Simulation summary

1. hexagonal ordered Sn1.5Si1.5N4 (space group P-6, no. 174): DFT-PBEsol lowest q = 0 optical phonon frequency ν_opt (minus sign if imaginary) -125.8 cm-1, average ε∞ 5.449, orientationally averaged refractive index in the long-wavelength limit 2.334
2. tetragonal CsBr2F (space group P4/mmm, no. 123): revTPSS lowest q = 0 optical phonon frequency ν_opt (minus sign if imaginary) -78.07 cm-1
3. orthorhombic PbGe9 (space group Imm2, no. 44): GFN1-xTB (tight binding) lowest q = 0 optical phonon frequency ν_opt (minus sign if imaginary) 30.11 cm-1
4. rhombohedral Bi3Sb (space group R3m, no. 160), +1.5% biaxial strain in the (0001) plane, other dimensions held: PET-OMAD-S (machine-learned potential) lowest q = 0 optical phonon frequency ν_opt (minus sign if imaginary) 44.88 cm-1
5. orthorhombic TiGeO4 (space group Cmmm, no. 65): MACE-MPA-0 (machine-learned potential) lowest q = 0 optical phonon frequency ν_opt (minus sign if imaginary) 107.6 cm-1
6. C, two-dimensional structure, -2% uniaxial strain in its plane, at right angles to a shortest lattice vector: DFT-PBEsol lowest q = 0 optical phonon frequency ν_opt (minus sign if imaginary) 872.5 cm-1
7. Y2InN3 (space group Immm): PET-MAD-S 1.6 (machine-learned potential) lowest q = 0 optical phonon frequency ν_opt (minus sign if imaginary) 109.0 cm-1
8. tetragonal PbTiO3 (space group P4mm, no. 99): DFT-PBEsol lowest q = 0 optical phonon frequency ν_opt (minus sign if imaginary) 89.33 cm-1, average ε∞ 7.186, orientationally averaged refractive index in the long-wavelength limit 2.681, signed birefringence (nε − nω) -0.109; vs lab value: electronic permittivity = 6.25, refractive index = 2.668 (ceramic, at 633 nm, 300 K, ellipsometry)
9. monoclinic ordered W0.5Mo0.5O3 (space group P21, no. 4), +2.4% biaxial strain in the (001) plane: DFT-PBEsol lowest q = 0 optical phonon frequency ν_opt (minus sign if imaginary) 44.90 cm-1
10. trigonal MgGeZnO3 (space group P3m1, no. 156): MACE-MPA-0 (machine-learned potential) lowest q = 0 optical phonon frequency ν_opt (minus sign if imaginary) 37.59 cm-1
11. trigonal ordered In0.5Ga0.5As (space group P3m1, no. 156): DFT-PBEsol lowest q = 0 optical phonon frequency ν_opt (minus sign if imaginary) 43.70 cm-1
12. hexagonal LaAgZn (space group P-6m2, no. 187): PET-OMat-S (machine-learned potential) lowest q = 0 optical phonon frequency ν_opt (minus sign if imaginary) 95.75 cm-1
13. matlockite-type BaFI (space group P4/nmm, no. 129), -0.75% uniaxial strain along [110]: DFT-PBE lowest q = 0 optical phonon frequency ν_opt (minus sign if imaginary) 55.65 cm-1, average ε∞ 3.588, orientationally averaged refractive index in the long-wavelength limit 1.894
14. monoclinic Li5SbO5 (space group C2/m, no. 12), -1.5% uniaxial strain along [001]: DFT-PBEsol lowest q = 0 optical phonon frequency ν_opt (minus sign if imaginary) 180.9 cm-1, average ε∞ 3.286, orientationally averaged refractive index in the long-wavelength limit 1.813
15. hcp Y, +2.4% biaxial strain in the (0001) plane: DFT-PBE lowest q = 0 optical phonon frequency ν_opt (minus sign if imaginary) 92.40 cm-1
16. tetragonal Au2ZnSnS4 (space group I-42m, no. 121): PET-OMat-S (machine-learned potential) lowest q = 0 optical phonon frequency ν_opt (minus sign if imaginary) -30.58 cm-1